Calculated properties

When Mo3Cr2 (P4/mmm) is calculated with GGA-PBEsol, the E_form is 0.1 eV per atom.
We ran GGA-PBEsol on Mn3AlB4 (Pmmm) and found that its longest center-to-vertex distance in the B coordination polyhedron is 1.729 Å.
When In5AlP6 (Pm) is calculated with PET-MAD-S 1.6 (machine-learned potential), the elastic Debye temperature θD is 309.2 K.
When CuNbO3 (C2/m) (+3% uniaxial strain along [100]) is calculated with SevenNet-0 (machine-learned potential), the volume per atom is 15 Å³ per atom. Experimentally, unstrained CuNbO3 (C2/m) has a volume of 13.54 Å³/atom (diffraction).
When BaPb4Te5 (Immm) is calculated with WC, the volume per atom is 35 Å³ per atom.
We ran HSE06+BSE on Ni2In-type calcium hydride (P63/mmc) (started as Cmcm) and found that its R(589 nm) is 19.33 % and its refractive index at 589 nm is 2.569.
We ran r²SCAN on Mg6SeS2Te3 (P31m) (+0.5% biaxial strain in the (0001) plane) and found that its electron effective mass is 0.25 m_e.
When Sr3Zn6Al3PbGe2 (Fmm2) is calculated with GGA-PBEsol, the volume per atom is 21 Å³ per atom.